| Crystal | Symmetry | System | Functional | Remark | Result | experiment |
|---|---|---|---|---|---|---|
| InSb<sub>3</sub>Te<sub>6</sub> | R3m | - | HSE06+D3 | - | net spin moment 0.00 μ_B/atom | - |
| AuGaTeSe | Cc | - | AMSET without the carriers' screening of phonons (r2SCAN's bands fitted to HSE06's, with spin-orbit coupling) | - | n-type Seebeck coefficient S (10¹⁹ cm⁻³, 600 K, AMSET) -358 μV/K; intrinsic electron–polar-phonon scattering rate at 600 K 53.5 per ps; Fröhlich scattering fraction for electrons in the impurity-free crystal at 600 K 89 % | - |
| Cd<sub>2</sub>InMo<sub>3</sub>Se<sub>8</sub> | R-3m | - | HSE06 | - | theoretical direct band gap 1.58 eV | - |
| MgZnS<sub>2</sub> | Pna2<sub>1</sub> | (120) slab | r²SCAN | - | surface energy γ 0.56 J m-2 | - |
| Cu<sub>2</sub>Ga<sub>2</sub>TeSe<sub>3</sub> | C2 | - | DD-r2SCANH with spin-orbit coupling | - | theoretical E<sub>gap</sub> 1.10 eV | - |
| orthorhombic tungsten phosphide | - | (210) slab | r²SCAN | - | work function φ 4.52 eV | - |
| CaPbF<sub>6</sub> (calcium hexafluoroplumbate) | Fm-3m | - | r²SCAN | - | D<sub>calc</sub> 3.74 g/cm³; decomposition energy (negative if stable) 8 meV atom⁻¹; E<sub>coh</sub> 4.14 eV atom⁻¹ | - |
| Zr<sub>3</sub>RhO | Cmcm | - | Boltzmann equation in r2SCAN+rVV10 | - | off-diagonal share of the lattice thermal conductivity at 300 K from r2SCAN Boltzmann transport 4.08 %; average phonon linewidth-to-frequency ratio at 300 K from the Boltzmann transport equation with r2SCAN 2.03 % | - |
| Zr2TiN2 | C2/m | - | r²SCAN | - | G 123 GPa; Young's modulus E 307 GPa | - |
| WTeSe | P-3m1 | - | r2SCAN+rVV10 | - | volume per atom 23.6 Å3/atom | - |
| SrGeO3 | Pm-3m | - | PBE0 | - | theoretical direct band gap 3.52 eV; D<sub>calc</sub> 6.32 g/cm³; decomposition energy (negative if stable) 120 meV atom⁻¹ | smallest direct gap = 3.5 eV (cubic perovskite); SrGeO3 (triclinic, P-1): density = 4.47 g/cm³ (direct density measurement) |
| Ga<sub>3</sub>AlP<sub>4</sub> | P-43m | - | HSE06 | - | ΔH<sub>f</sub> -0.57 eV atom⁻¹ | - |
| PbPd<sub>2</sub>O<sub>4</sub> | I4<sub>1</sub>/a | - | PBEsol | - | D<sub>calc</sub> 9.44 g/cm³; decomposition energy (negative if stable) -25 meV atom⁻¹; density of states at the Fermi level 0.48 per eV per atom | - |
| BiInSe<sub>3</sub> | R3m | - | Boltzmann equation in r2SCAN+rVV10 | - | off-diagonal share of the lattice thermal conductivity at 300 K from r2SCAN Boltzmann transport 13.11 %; anisotropy factor κ<sub>lat</sub>(max)/κ<sub>lat</sub>(min) at T = 300 K from the BTE with the r2SCAN meta-GGA 2.62; 300 K lattice thermal conductivity (LTC) in the lowest-κ direction from r2SCAN Boltzmann transport calculations 0.47 W/m-K; average phonon linewidth-to-frequency ratio at 300 K from the Boltzmann transport equation with r2SCAN 4.99 %; average lattice thermal conductivity at 300 K from the Boltzmann transport equation with r2SCAN 0.97 W/m-K | - |
| La<sub>3</sub>Cr<sub>2</sub>N<sub>6</sub> | I4/mmm | - | r²SCAN | - | D<sub>calc</sub> 6.77 g/cm³; decomposition energy (negative if stable) 111 meV atom⁻¹; E<sub>coh</sub> 5.51 eV atom⁻¹; density of states at the Fermi level 0.37 per eV per atom | - |
| Sc5Ge3 | P63/mcm | - | r²SCAN | - | plasma energy ħω_p (r2SCAN) 1.71 eV; electrical resistivity of a square nanowire 8 nm wide at 300 K (r2SCAN) 111.2 micro-ohm cm; phonon-limited resistivity at 77 K from the Ziman formula (r2SCAN) 11.21 micro-ohm cm; Drude mean free time of electrons at 300 K from the r2SCAN functional 19.4 fs; temperature coefficient of the phonon-limited resistivity at 300 K 0.376 % per K; maximum-to-minimum directional resistivity ratio from the r²SCAN functional 1.03 | - |
| CaSc2O4 | Pnma | - | r2SCAN0 | - | ΔH<sub>f</sub> -3.76 eV atom⁻¹ | - |
| TaNb<sub>2</sub>Al | Cmmm | - | r²SCAN | - | volume per atom 17.5 Å3/atom | - |
| ErFeC<sub>2</sub> | Amm2 | - | r²SCAN | - | G 98 GPa; Young's modulus E 244 GPa | - |
| Hf<sub>3</sub>TaC<sub>4</sub> | R-3m | - | r²SCAN | - | net spin moment 0.00 μ_B/atom | - |
| Rb<sub>2</sub>PdF<sub>6</sub> | P6<sub>3</sub>mc | - | HSE06 | - | theoretical E<sub>gap</sub> 4.67 eV | - |
| GaGe2Sb | I-42d | temperature: 300 | Boltzmann equation in the hybrid HSE06 | k-mesh untested | mean phonon thermal conductivity at 300 K from Boltzmann transport with the HSE06 hybrid functional 22.16 W/m-K; HSE06 Boltzmann-transport lattice thermal conductivity κ<sub>l</sub> along the poorest-conducting direction at 300 K 20.81 W/m-K; ratio of maximum to minimum directional lattice thermal conductivity at 300 K from the Boltzmann transport equation with HSE06 1.10 | - |
| CsMo<sub>6</sub>Se<sub>7</sub> | R-3 | (11-20) slab | r²SCAN | - | surface energy γ 0.27 J m-2 | - |
| LaTb<sub>4</sub>S<sub>6</sub> | Cmcm | - | r2SCAN, with independent particles | - | k<sub>film</sub>(193 nm) 1.69; refractive index n of the film at 193 nm 2.34; film thickness required to reach an optical density of 3 at 193 nm 61 nm | - |
| FeAl<sub>6</sub> | Cmcm | (221) slab, spin-unpolarized | r²SCAN | - | work function φ 4.41 eV | - |
| TiTa<sub>6</sub>W<sub>5</sub> | Immm | - | Eliashberg theory (on r2SCAN's linear response, with PBEsol's spin-orbit correction) | - | Sommerfeld coefficient γ (r2SCAN, SOC-corrected where applicable) 31.16 mJ/(mol K²); r2SCAN superconducting critical temperature from the anisotropic Eliashberg equations with any spin–orbit coupling (SOC) correction applied 0.4 K; electron-phonon coupling constant 0.409; r2SCAN superconducting transition temperature from isotropic Eliashberg theory including any spin-orbit correction 0.4 K; clean-limit London penetration depth (r2SCAN, with any spin-orbit correction) 42 nm; clean-limit coherence length (r2SCAN, with any SOC correction) 1400 nm | - |
| ScFe4Si2 | Pnnm | - | r²SCAN | - | theoretical E<sub>gap</sub> 0.00 eV | - |
| Ag<sub>6</sub>BiF<sub>12</sub> | R-3 | - | r²SCAN | - | maximum atomic magnetic moment μ<sub>max</sub> 0.31 Bohr magnetons; net magnetization 0.12 T; ferromagnetic stabilization energy relative to the lowest competing magnetic order 7 meV per magnetic atom | - |
| ScHfSn | P6<sub>3</sub>/mmc | (21-30) slab | PBEsol | - | work function φ 3.75 eV | - |
| Ni<sub>3</sub>Pt<sub>2</sub>B<sub>2</sub> | C2/m | (101) slab, spin-unpolarized | r²SCAN | - | surface energy γ 1.90 J m-2 | - |
| In<sub>4</sub>Sb<sub>2</sub>Se<sub>9</sub> | P-3c1 | - | HSE06 | - | theoretical E<sub>gap</sub> 0.79 eV | - |
| HfZr<sub>2</sub>N<sub>4</sub> | Pnma | - | r²SCAN | - | ΔH<sub>f</sub> -1.83 eV atom⁻¹ | - |